| Compound | Space group | Case | expt. | Theory | Volume [Å³/atom] |
|---|---|---|---|---|---|
| B4As3P | Cm | - | - | optB86b-vdW | 13 |
| Na4AuI2Cl | No. 10 | - | - | PBEsol | 28 |
| Ag2HgGeS2Te2 | Fmm2 | - | - | r²SCAN | 28 |
| MgPtRhIn | No. 216 | - | - | PET-OMAD-S (machine-learned potential) | 16 |
| CsZnSbCl6 | No. 149 | - | - | r2SCAN+D3(BJ) | 33 |
| Ba2CuS3 | No. 71 | - | - | SevenNet-l3i5 (machine-learned potential) | 27 |
| BaAlGaO4 | No. 9 | - | - | r²SCAN | 15 |
| In2NP | No. 156 | +1.5% biaxial strain parallel to (0001) | - | HSEsol | 20 |
| Al2PAs | P-4m2 | at 2 GPa | - | AM05 | 21 |
| Li2AgF3 | No. 71 | - | - | PET-MAD-S 1.6 (machine-learned potential) | 11 |
| CuNbO3 | C2/m | - | volume = 13.54 Å³/atom (diffraction) | PBEsol | 14 |
| Cs2PdCl4 | No. 123 | - | volume = 36.76 Å³/atom (diffraction) | LAK | 37 |
| PdAuCuIn | No. 2 | - | - | HSE06 | 16 |
| SrAl2O4 | P21 | - | volume = 13.71 Å³/atom (diffraction) | MACE-MPA-0 (machine-learned potential) | 14 |
| Mg2Cd3Se3Te2 | No. 160 | uniaxial [0001] strain of -2.4% | - | SevenNet-0 (machine-learned potential) | 31 |
| NaLuSe2 | No. 166 | - | - | r2SCAN50 | 24 |
| C49 TiSi2 | - | uniaxial [001] strain of +1.5% | unstrained TiSi2 (Fddd): volume = 14.14 Å³/atom (diffraction) | rMS-RPBEl | 14 |
| Sc2ZrIn | No. 123 | - | - | TM | 23 |
| MgYAg2 | No. 123 | - | - | HSE06 | 22 |
| MgCdZn2S4 | No. 38 | - | - | vdW-DF2 | 24 |
| ZrAuAl | No. 187 | - | - | HSE06 | 19 |
| two-layer pseudowollastonite (CaSiO3) | - | -1% biaxial strain parallel to (001) | unstrained CaSiO3 (C2/c): volume = 13.27 Å³/atom (diffraction) | PBEsol | 13 |
| RbNa2P | R-3m | - | - | LDA | 27 |
| CGe2Si5 | No. 156 | - | - | MS1 | 19 |
| TaMo6 | No. 166 | -2% biaxial strain parallel to (0001) | - | r2SCAN+SOC | 16 |
| Tl2NaIrF6 | No. 225 | - | - | PET-MAD-S 1.6 (machine-learned potential) | 16 |
| Ba3Lu2S6 | I4/mmm | - | - | PBEsol | 28 |
| As3Se2 | R-3m | - | - | PET-OMat-S (machine-learned potential) | 23 |
| Ti3Cu4Si2 | No. 189 | - | - | HSE06 | 14 |
| Zn2Ga2O5 | No. 160 | +3% biaxial strain parallel to (10-10) | - | MACE-MPA-0 (machine-learned potential) | 12 |
| Sr2Pt2Si3Ge3 | No. 5 | - | - | r²SCAN | 20 |
| ZrRuAl2 | No. 216 | - | - | vdW-DF-cx | 16 |